DFT results

crystal & space group & system & theory & remark & result & experiment \\
\hline
rocksalt lithium fluoride & - & sodium substituting for lithium (NaLi), 1 out of 16 & revPBE+D3(BJ) & doubtful: it includes the strain energy of another functional's geometry & substitution energy 0.88 eV & - \\
SrAl2Si2 & P-3m1 & neutral aluminum antisite on the silicon site (AlSi), supercell size: 30 atoms & PBEsol & - & DOS near E_F (about ±0.4 eV) 0.222 states/eV per atom & - \\
W5Mo2(001) & C2/m & 15.8 Å slab & PBE & - & average nearest-neighbour interatomic distance 2.673 Å; slab thickness between the outermost nuclei 14.62 Å; minimum interatomic distance 2.584 Å & - \\
CdZn4Se5 & R3m & (11-20) surface, 6.1 Å film & PBE & doubtful: it includes the strain energy of another functional's geometry & surface formation energy 0.30 J/m2 & - \\
Y3SbAs2 & Immm & - & PBE & - & density 5.640 g/cm^3; average nearest-neighbour interatomic distance 2.922 Å; cell parameter a 4.189 Å; lattice parameter b 5.976 Å; cell length c 12.66 Å; average distance between Sb and its 6 nearest neighbours 3.044 Å & - \\
ordered Sc0.5Al0.5N(010) & Pmmn & 6.5 Å slab & PBE & doubtful: it includes the strain energy of another functional's geometry & surface formation energy 0.97 J/m2 & - \\
Ru2Rh(001) & C2/c & 10.6 Å slab & PBEsol & doubtful: it includes the strain energy of another functional's geometry & surface formation energy 2.86 J/m2 & - \\
ordered W0.75Mo0.25S2 & P-6m2 & bismuth substituting for sulfur (BiS) (site 1 of 4), 1 out of 24 & rVV10 & doubtful & total magnetization of the cell 0.500 Bohr magnetons; largest atomic spin magnetic moment 0.081 Bohr magnetons & - \\
BaSi & Cmcm & (100) surface, 12.3 Å film & r2SCAN+SOC & doubtful: it includes the strain energy of another functional's geometry & surface formation energy 0.90 J/m2 & - \\
AgCd2AlTe4 & Pmm2 & bromine substituting for tellurium (BrTe) (next to 1 Ag, 1 Al and 2 Cd), 1 out of 16 & r²SCAN & - & DOS near E_F (about ±0.4 eV) 0.086 states/eV per atom & - \\
Ta3V3B4 & P2/m & - & PBEsol & - & DOS near E_F (about ±0.4 eV) 0.363 states/eV per atom & - \\
zirconium orthogermanate(010) & Cmmm & 6.7 Å slab & r²SCAN & - & ionization potential (IP) 7.80 eV & - \\
ordered Hg0.5Zn0.5Te(11-20) & P3m1 & 6.8 Å slab & PBE & - & ionization potential (IP) 5.34 eV & - \\
ZrW2 & Fd-3m & neutral Zr vacancy, 24-atom cell, W-rich & BLYP & doubtful: it includes the strain energy of another functional's geometry & energy of formation 4.54 eV & - \\
ordered Ga1.5Al0.5O3 & R3 & neutral aluminum monovacancy (VAl), supercell size: 40 atoms & r2SCAN0 & - & computed largest gap near E_F 3.071 eV; computed gap between the highest occupied and lowest unoccupied levels 2.353 eV; total magnetization of the cell 3 Bohr magnetons; largest atomic spin magnetic moment 0.653 Bohr magnetons & Ga1.5Al0.5O3 (alloy, monoclinic beta, C2/m): band gap = 5.15 eV (film, XPS energy loss onset) \\
Ge5STe4 & Cm & (010) surface, 8.1 Å film & PBEsol & - & EA 4.02 eV & - \\
hexagonal gallium monophosphide(10-10) & - & 6.7 Å slab & PBE & - & surface formation energy 0.62 J/m2 & GaP (F-43m): surface energy = 2 J/m² (single crystal, (111) face, indentation bend fracture) \\
InGaAlAs3 & P3m1 & neutral indium antisite on the aluminum site (InAl), 24-atom supercell, referenced to the pure elements & AM05 & doubtful: it includes the strain energy of another functional's geometry & energy of formation 0.46 eV & - \\
ordered Si0.5Ge0.5(0001) & R-3m & H-terminated 19.4 Å slab & LDA & - & surface formation energy with respect to the bulk and H2 molecules 0.160 J/m2 & - \\
beta-gallium monosulfide & - & two-dimensional crystal, 4L & rev-vdW-DF2 & - & EA 4.21 eV & - \\
ordered Mg0.5Cd0.5Sn0.5Si0.5O3 & R3 & neutral magnesium monovacancy (VMg), 70-atom supercell, referenced to the pure elements & r²SCAN & - & energy of formation 8.88 eV & - \\
luzonite-type Al0.25Ga0.75As & - & cadmium substituting for gallium (CdGa), 1 out of 12 & PBEsol & - & cell parameter a 5.707 Å; mean dopant-site bond length (CN = 4) 2.574 Å; per-atom volume change ΔV/V_0 0.986 % & - \\
CdHg2Te3(010) & Imm2 & 6.9 Å slab & AM05 & - & ionization potential (IP) 4.96 eV & - \\
NbTi3O8 & Cmmm & neutral oxygen monovacancy (VO) (site 3 of 3), 24-atom supercell, referenced to the pure elements & PBEsol & - & energy of formation 5.42 eV & - \\